Simulation summary

1. srebrodolskite (Ca<sub>2</sub>Fe<sub>2</sub>O<sub>5</sub>): r2SCAN+rVV10 (remark: in its own antiferromagnetic order) net magnetic moment μ 0.00 Bohr magnetons per atom
2. La2O2Te (space group I4/mmm), on the r2SCAN structure: G0W0@PBE computed band gap 3.13 eV
3. YSi<sub>2</sub> (space group P6/mmm): DFT (r2SCAN) lattice constant a 4.066 angstrom, unit-cell edge length c 4.002 angstrom [lab value: a = 3.83, c = 4.14 Å (diffraction)]
4. (NH<sub>4</sub>)<sub>6</sub>Sb<sub>4</sub>(SO<sub>4</sub>)<sub>3</sub>F<sub>12</sub> (space group P3): BLYP (remark: it relaxed far from the starting structure) computed band gap 4.20 eV
5. BaPd(IO<sub>3</sub>)<sub>4</sub> (space group P1): r2SCAN+rVV10 lattice constant a 5.670 angstrom, b-axis lattice constant 7.260 angstrom, unit-cell edge length c 7.997 angstrom, α 105.63 deg, unit-cell angle β 93.33 deg, lattice angle γ 112.55 deg
6. LuNi<sub>2</sub>B<sub>2</sub>C (space group I4/mmm): r2SCAN+D4 average volume per atom 10.3 Å^3/atom
7. cubic perovskite TlMnCl<sub>3</sub> (space group Pm-3m): PBE0 spin magnetic moment μ<sub>S</sub> on the manganese atom 4.47 μB [lab value: TlMnCl3 (phase not stated): ordered moment 4.7 μB (for Mn, 77 K)]
8. NaFeO2 (space group Pna21): PBE0 (remark: in its own antiferromagnetic order) net magnetic moment μ 0.00 Bohr magnetons per atom [lab value: NaFeO2 (R-3m): saturation moment per atom 1.25 μB (in a saturating field, pulsed-field magnetization to 25 T)]
9. gurimite (Ba<sub>3</sub>V<sub>2</sub>O<sub>8</sub>): r2SCAN, harmonic top Γ-point phonon frequency ν<sub>max</sub> with the long-range dipole-dipole (LO-TO) correction 935 cm⁻¹
10. BSb (space group F-43m), on the r2SCAN structure: G0W0@r2SCAN computed minimum vertical gap between the valence and conduction bands 3.36 eV
11. RbFeMo2O8 (space group P-3m1): r2SCAN+U formation energy per atom -1.98 eV per atom
12. Cr<sub>2</sub>SiO<sub>4</sub> (space group Fddd): AM05 (remark: it relaxed far from the starting structure) average volume per atom 10.7 Å^3/atom [lab value: volume 10.89 Å³/atom (diffraction)]
13. mixed-valence perovskite CsAuCl<sub>3</sub>, on the r2SCAN+rVV10 structure: CAM-B3LYP computed band gap 3.26 eV
14. rhombohedral Bi<sub>2</sub>Se<sub>3</sub> (space group R-3m): DFT (LDA) elastic stiffness constant C<sub>33</sub> 52.5 GPa, elastic stiffness constant C<sub>44</sub> 31.2 GPa, elastic stiffness constant C<sub>66</sub> 33.6 GPa
15. Hf5Sn3 (space group P63/mcm): RPBE lattice constant a 8.511 angstrom, unit-cell edge length c 5.778 angstrom [lab value: a = 8.333, c = 5.694 Å (X-ray powder diffraction)]
16. X2 phase Y<sub>2</sub>SiO<sub>5</sub>: DFT (LDA) formation energy per atom -3.73 eV per atom [lab value: formation enthalpy -2868 kJ/mol (high-temperature drop solution calorimetry)]
17. Ba<sub>2</sub>ZrS<sub>4</sub> (space group I4/mmm): B3LYP lattice constant a 5.039 angstrom, unit-cell edge length c 15.977 angstrom [lab value: a = 4.854, c = 15.911 Å (single crystal, 100 K, single-crystal X-ray diffraction)]
18. Rh2TiSn (space group I4/mmm): DFT (r2SCAN) formation energy per atom -0.78 eV per atom
19. orthorhombic BiNbO<sub>4</sub>: revPBE average volume per atom 15.0 Å^3/atom [lab value: volume 13.83 Å³/atom (diffraction)]
20. ZrSe<sub>3</sub> (space group P2<sub>1</sub>/m): r2SCAN+D3 average volume per atom 24.0 Å^3/atom [lab value: volume 23.74 Å³/atom (diffraction)]
21. CeRhIn5 (space group P4/mmm): DFT-PBEsol net magnetic moment μ 0.11 Bohr magnetons per atom
22. eulytite (Bi<sub>4</sub>Si<sub>3</sub>O<sub>12</sub>): BLYP (remark: of the electrons alone, at long wavelengths) refractive index 2.01, birefringence 0.000 [lab value: refractive index 2.05 (at 589 nm)]
23. Cu<sub>2</sub>ZnSnSe<sub>4</sub> (space group I-42m): r2SCANh formation energy per atom -0.52 eV per atom [lab value: Cu2ZnSnSe4 (I-4): formation enthalpy -391.91 kJ/mol (298 K, calorimetry from elements)]
24. Na<sub>2</sub>Mg(CO<sub>3</sub>)<sub>2</sub> (space group R-3): RPBE average volume per atom 11.6 Å^3/atom [lab value: volume 10.54 Å³/atom (diffraction)]